At the HSE06 hybrid DFT level, B2MgO6Ti (R-3) shows a theoretical band-gap energy of 4.7 eV.
At the HSE06 hybrid DFT level, Ba2Cu2ThSe5 (C2/m) shows a theoretical band-gap energy of 1.4 eV.
According to DD-r2SCANH with spin-orbit coupling, O6PbSrTaTl (P21) has a theoretical band-gap energy of 3.7 eV.
According to r2SCAN+U, Ca2CoO6Os double perovskite has a theoretical band-gap energy of 0.0 eV.
At the r2SCAN meta-GGA level, Cu2MnSiTe4 (I-42m) shows a theoretical band-gap energy of 0.7 eV.
According to r2SCAN+D4, RhTi2Te4 (P-3m1) has a theoretical band-gap energy of 0.0 eV.
According to HSE06 hybrid DFT, LiThON (Pnma) has a theoretical band-gap energy of 4.0 eV.
At the r2SCAN meta-GGA level, Cl3IrSr3 (Pm-3m) shows a theoretical band-gap energy of 1.5 eV.
According to HSEsol, FrLuS4Si (P212121) has a theoretical band-gap energy of 4.0 eV.
At the HSE06 hybrid DFT level, Sr3LaP3 (C2) shows a theoretical band-gap energy of 1.6 eV.
According to HSE06 hybrid DFT, AsGa4P4Tl (P1) has a theoretical band-gap energy of 1.8 eV.
According to r2SCAN+rVV10, KOH·5H2O (Cmm2) has a theoretical band-gap energy of 5.3 eV.
At the HSE06 hybrid DFT level, LiScU2O8 (C2/m) shows a theoretical band-gap energy of 3.6 eV.
At the HSE06 hybrid DFT level, kesterite Cu2GeSe4Zn shows a theoretical band-gap energy of 1.1 eV. Measurements on Cu2GeSe4Zn (I-4) find a band gap of 1.38 eV (powder, diffuse reflectance).
At the DFT (PBE) level, CFO3Rb3 (R-3c) shows a theoretical band-gap energy of 3.5 eV.
According to r2SCAN meta-GGA, chalcopyrite GeMgP2 has a theoretical band-gap energy of 1.7 eV. Experimentally, GeMgP2 (sphalerite, F-43m) has a band gap of 2.0 eV.
At the r2SCAN meta-GGA level, P2Ru2Th (P4/nmm) shows a theoretical band-gap energy of 0.0 eV.
At the r2SCAN meta-GGA level, F6Na3Rh (P21/c) shows a theoretical band-gap energy of 2.8 eV.
According to GW (G0W0@HSE06), Cl4Ta (C2/m) has a theoretical band-gap energy of 3.3 eV.
According to r2SCAN+rVV10, Ba3N2 (R-3c) has a theoretical band-gap energy of 0.4 eV.
At the HSE06 hybrid DFT level, Ag2Se (Cmc21) shows a theoretical band-gap energy of 0.9 eV. As measured, Ag2Se (P212121) has a band gap of 0.08 eV (293 K).
At the r2SCAN+rVV10 level, MoO4U (P2/c) shows a theoretical band-gap energy of 0.1 eV.
At the HSEsol level, CsLiSe (P4/nmm) shows a theoretical band-gap energy of 3.3 eV.
According to r2SCANh, H4RuSr2 (I4/mmm) has a theoretical band-gap energy of 0.3 eV.
According to r2SCAN+D4, AuF8Sb (P-1) has a theoretical band-gap energy of 2.7 eV.
At the r2SCAN+U level, Mn3Na4O9Si2 (Cm) shows a theoretical band-gap energy of 2.3 eV.
At the r2SCAN+rVV10 level, Cl2Pd3S4 (C2/m) shows a theoretical band-gap energy of 0.7 eV.
At the HSE06 hybrid DFT level, NaBiTi2O6 (P4mm) shows a theoretical band-gap energy of 3.2 eV. Measurements on Bi0.5Na0.5TiO3 (rhombohedral perovskite, R3c) find a band gap of 3.07 eV (powder, UV-vis absorption).
At the HSE06 hybrid DFT level, Fe3GeO12Sm4 (P-1) (remark: 4f levels left out) shows a theoretical band-gap energy of 1.9 eV.
According to DD-RSH-CAM, Al2BH12Li3 (C2) has a theoretical band-gap energy of 8.2 eV.
At the r2SCAN+rVV10 level, BaO6Sb2 (P-31m) shows a theoretical band-gap energy of 3.8 eV.
At the HSE06 hybrid DFT level, As3Li3Sc2 (R-3m) shows a theoretical band-gap energy of 0.0 eV.